When WIn6O12 (R-3, no. 148) (uniaxial strain ∥ [0001]: -1.2%) is calculated with PBEsol (remark: without LO-TO splitting), the maximum zone-center phonon frequency (no LO-TO splitting) is 809 cm-1.
When Ga3Ni2Pt (P4/mmm, no. 123) is calculated with r²SCAN, the lowest zone-center optical phonon frequency (negative if imaginary) is 44.00 cm-1.
We ran PBEsol on Fe6SbSi (P4/mmm, no. 123) and found that its lowest zone-center optical phonon frequency (negative if imaginary) is 127.6 cm-1.
When Ga3AlNSbAs2 (Pm) is calculated with PBEsol, the electronic density of states near the Fermi level (within about 0.4 eV) is 0.130 states/eV per atom, the highest zone-center phonon frequency of the computed cell is 520.3 cm-1 and the Ga3AlNAs3–Ga3AlNSb3 mixing energy (Pm endmembers as reference) is 21.22 meV/atom.
We ran r²SCAN on PdTl2Cl3Br (Amm2, no. 38) and found that its cell volume per atom is 31.8 Å³ per atom.
When ordered Si0.5Sn0.5 (P63mc, no. 186) is calculated with r²SCAN, the lowest zone-center optical phonon frequency (negative if imaginary) is 30.37 cm-1.
We ran r²SCAN on Sn2CuAu2Ni (Immm, no. 71) (+2.25% [001] uniaxial strain, lateral dimensions fixed) and found that its electronic density of states near the Fermi level (within about 0.2 eV) is 0.418 states/eV per atom, its elastic strain energy is 5.285 meV/atom and its σ_uniaxial (tensile > 0) is 4.076 GPa.
When ordered RaMg2Se2.5S0.5 (C2, no. 5) is calculated with r²SCAN, the cell volume per atom is 26.7 Å³ per atom.
We ran r²SCAN on Ga2NP (R3m) (-3% biaxial strain in the (0001) plane) (remark: without LO-TO splitting) and found that its maximum zone-center phonon frequency (no LO-TO splitting) is 649 cm-1.
We ran PBEsol on ordered La2In2Se0.5S0.5 (C2/m, no. 12) and found that its electronic density of states near the Fermi level (within about 0.2 eV) is 0.311 states/eV per atom, its VRH shear modulus G is 38.20 GPa, its Hill-averaged Young's modulus is 95.55 GPa, its ν_VRH is 0.251, its aggregate compressional wave velocity VP is 4.104 km s⁻¹ and its polycrystalline shear wave velocity is 2.367 km s⁻¹.
We ran CAM-B3LYP on NaHS (P21/m, no. 11) and found that its theoretical smallest direct gap is 7.256 eV.
We ran SevenNet-l3i5+D3(BJ) (machine-learned potential) on SbScSe2Te (Cm) and found that its ΔHf is -0.88 eV/atom.
When PbCa2Cl6 (C2/m, no. 12) is calculated with MS1 (remark: doubtful: it includes the strain energy of another functional's geometry), the ΔHf is -2.05 eV/atom.
When TiSi3C4 (R3m) is calculated with AM05, the theoretical smallest direct gap is 1.523 eV.
We ran AK13 on ordered In2S2Te0.5Se0.5 (Imm2, no. 44) (remark: doubtful) and found that its harmonic mean of the directional hole effective masses is 7.036 m₀.
When SnCa2Te3 (Immm, no. 71) is calculated with LDA, the bulk elastic modulus is 46 GPa.
We ran PBEsol on HfRu2Si2 (I4/mmm) and found that its lowest zone-center optical phonon frequency (negative if imaginary) is 83.08 cm-1, its phonon-limited basal-plane resistivity at 300 K is 27.18 micro-ohm cm, its phonon-limited resistivity along the c axis at 300 K is 14.35 micro-ohm cm, its electron-phonon coupling constant λ is 0.429 and its electron mean free path (EMFP) at 300 K is 6.482 nm.
We ran HISS on SnPbTe2 (R3m, no. 160) (+2.4% [1-100] uniaxial strain, lateral dimensions fixed) and found that its theoretical smallest direct gap is 1.525 eV, its elastic strain energy is 3.314 meV/atom and its σ_uniaxial (tensile > 0) is 1.242 GPa.
When PdPt2Y (P4/mmm, no. 123) is calculated with PET-OMat-S (machine-learned potential), the lowest zone-center optical phonon frequency (negative if imaginary) is 109.9 cm-1.
We ran PBEsol on CaIn2Se4 (Fd-3m) and found that its cell volume per atom is 28.0 Å³ per atom.
When GeS2 (P42/nmc, no. 137) is calculated with MACE-MPA-0+D3(BJ) (machine-learned potential), the cell volume per atom is 22.0 Å³ per atom. In the lab, GeS2 (I-42d) shows a volume of 22.88 Å³/atom (diffraction).
When Sn7Se2Te5 (C2/m) is calculated with PBEsol, the VRH shear modulus G is 30.03 GPa, the Hill-averaged Young's modulus is 74.62 GPa, the ν_VRH is 0.242, the aggregate compressional wave velocity VP is 3.687 km s⁻¹, the polycrystalline shear wave velocity is 2.150 km s⁻¹ and the elastic-constant Debye temperature TD is 229.3 K.
We ran r2SCAN+SOC on AgEu4As (Cmmm, no. 65) and found that its net spin moment is 5.04 μ_B/atom.
When InNaRb2I4 (P2/m, no. 10) (biaxial ε∥ = +0.75%, (100) plane) is calculated with r²SCAN, the elastic strain energy is 0.241 meV/atom and the average in-plane normal stress (+ tensile, − compressive) is 0.115 GPa.
When PdAlTe4 (C2/m) (-1.6% biaxial strain in the (001) plane) is calculated with PBEsol, the cell volume per atom is 24.7 Å³ per atom.
We ran PBEsol on PtIrScAl (F-43m, no. 216) (in the MgScIrPt lattice) and found that its theoretical energy band gap is 0.00 eV.
When GaAl3YSr (R3m, no. 160) is calculated with PBEsol, the electronic density of states near the Fermi level (within about 0.4 eV) is 0.525 states/eV per atom, the VRH shear modulus G is 48.03 GPa, the Hill-averaged Young's modulus is 116.2 GPa, the highest zone-center phonon frequency of the computed cell is 346.9 cm-1, the SrYAl4–SrYGa4 mixing energy (F-43m endmembers as reference) is -7.182 meV/atom and the ν_VRH is 0.210.
We ran PBEsol on SnCrMn2 (F-43m, no. 216) (remark: doubtful) and found that its net spin moment is 0.01 μ_B/atom.
When AlMgCu6 (Fm-3m, no. 225) is calculated with HSE06, the theoretical energy band gap is 0.00 eV.
We ran BEEF-vdW on L12 Pt3Cr (biaxial ε∥ = -0.75%, (001) plane) and found that its lowest zone-center optical phonon frequency (negative if imaginary) is 111.2 cm-1.
We ran PBEsol on AlTa2C MAX phase and found that its cell volume per atom is 14.1 Å³ per atom.
We ran r²SCAN on Mg2SrSi2 (I4/mmm, no. 139) (in the BaMg2Si2 lattice) and found that its phonon-limited basal-plane resistivity at 300 K is 65.16 micro-ohm cm, its phonon-limited resistivity along the c axis at 300 K is 50.60 micro-ohm cm, its electron-phonon coupling constant λ is 0.356 and its electron mean free path (EMFP) at 300 K is 8.395 nm.